Task: estimate the GFN1-xTB (tight binding) result for α-Si3N4.
Answer: atomic volume 11.4 Å³/atom
When it is measured, the volume is 10.49 Å³/atom (diffraction).

Task: estimate the PBEsol+D3(BJ) result for BaHfSb2O8 (P-3m1).
Answer: atomic volume 17.3 Å³/atom